First-principles data

Crystal, Space group, System, Method, Remark, Result, experiment
AlIr₂Mo, P4/mmm, -, PET-OMAD-S (machine-learned potential), -, compression modulus 269 GPa, -
Co₃Fe₂Pd, P4mm, -, r2SCAN, -, atomic volume 12.1 Å³ per atom, -
BiSbTe2I2, Pm, -, r2SCAN+D3(BJ), -, lowest ω_opt(Γ) (< 0 if imaginary) 45.18 cm⁻¹, -
BaCa₂CuLa, P4/mmm, -, r2SCAN, -, ρ 3.521 g cm⁻³; nearest-neighbor distance averaged over all atoms 3.128 Å; cell parameter a 5.939 Å; unit-cell parameter c 5.614 Å; mean distance d_avg of the 6 nearest atoms from the Cu site 2.915 Å, -
AlCu₂Ir, F4̄3m, -, HSE12s, -, calculated E_gap 0.00 eV, -
AgGaGeSe4, I-4, +1.2% uniaxial strain along [100], r2SCAN+D3(BJ)-ATM, -, atomic volume 25.1 Å³ per atom, -
Ag₂MgSe₄Si, I4̄2m, -, LDA, -, formation energy -0.44 eV per atom, -
CoIr₇, Fm3̄m, -, TM, -, magnetization M 0.39 μB per atom, -
AuCuPt₂, P4/mmm, -, PBEsol, without LO-TO splitting, ω_max(Γ) 235 cm⁻¹, -
C₂N₂TaZr₃, P6̄m2, -, PET-OMat-S (machine-learned potential), -, atomic volume 12.1 Å³ per atom, -
Cu₃Y₂Zn, Cm, -, r2SCAN+SOC, -, atomic volume 18.1 Å³ per atom, -
CuInS₄Sn, I4̄, -, PET-OMAD-S+D3(BJ) (machine-learned potential), -, elastic stiffness constant C44 30.14 GPa; Poisson's ratio νH in the Hill approximation 0.282; longitudinal wave velocity of the polycrystalline aggregate 3.705 km s⁻¹; isotropic aggregate VS 2.040 km s⁻¹; Debye temperature from elastic wave velocities 242.7 K, -
CNb₂Pd, R3̄m, -, optB88-vdW, -, density of electronic states g(E) within roughly 0.2 eV on either side of the Fermi level 0.700 states/eV per atom; average Fermi velocity 3.980 10⁵ m/s, -
Ga₅In₃S₃Se₅, P3m1, -, MACE-MPA-0+D3(BJ) (machine-learned potential), without LO-TO splitting, ω_max(Γ) 313 cm⁻¹, -
Ba₃NbS₉SrTa, P3m1, -, r2SCAN, -, atomic volume 27.4 Å³ per atom, -
YSF, P-6m2, -, PBEsol, -, total (electronic + ionic) dielectric constant 16.9, -
Sc2MnRu2Sn, P-3m1, -, AM05, -, density of electronic states g(E) within roughly 0.2 eV on either side of the Fermi level 0.544 states/eV per atom; near-EF spin polarization -52.32 %; highest spin magnetic moment among all atomic sites 3.080 Bohr magnetons, -
AlAuSe₂, R3̄m, -, PBEsol, -, effective mass of electrons 0.15 m0, -
KLiO, P4/nmm, -, PBEsol, -, calculated E_gap 3.32 eV, -
Pt₂RhTa₃, P4/mmm, -, HISS+SOC, -, calculated E_gap 0.00 eV, -
Ag₈Au₂InSb, C2/m, at 10 GPa, PET-MAD-S 1.6 (machine-learned potential), -, atomic volume 16.8 Å³ per atom, -
CaHIO, P6₃mc, at 1.5 GPa, r2SCANh, -, calculated E_gap 4.60 eV, -
NaCl-type InTe, -, +4.5% shear strain between [001] and [110], r2SCAN, without LO-TO splitting, ω_max(Γ) 84 cm⁻¹, -
AlScSi, I4/mmm, -, rVV10, -, density of electronic states g(E) within roughly 0.2 eV on either side of the Fermi level 0.436 states/eV per atom, -
Be₄Mg₂S₃Se₃, P3m1, -, PBEsol, -, atomic volume 18.2 Å³ per atom, -
Ca₂NiRh, Immm, -, HISS, -, atomic volume 19.7 Å³ per atom, -
Ca₄MgTe₅, Immm, +2% biaxial strain in the (001) plane, PET-OMat-S (machine-learned potential), -, atomic volume 32.4 Å³ per atom, -
Hg₂LiO₂Se₂Tl, C2, -, r2SCAN, -, lowest ω_opt(Γ) (< 0 if imaginary) 37.12 cm⁻¹, -
ilmenite NiO₃Ti, R3̄, -, HSE06, not the ground state, lowest ω_opt(Γ) (< 0 if imaginary) 190.9 cm⁻¹, -
Br₃Si, R3̄, at 2 GPa, HSE06+D3, -, atomic volume 29.9 Å³ per atom, "Br3Si (C2/m) at ambient pressure: volume 33.76 Å³/atom (173 K, diffraction)"
BaLaSi₂Zn₂, P3̄m1, -, HSE06, -, atomic volume 24.8 Å³ per atom, -
As₂Ga₄InN₂Sb, Cm, -, PBEsol, -, atomic volume 19.3 Å³ per atom, -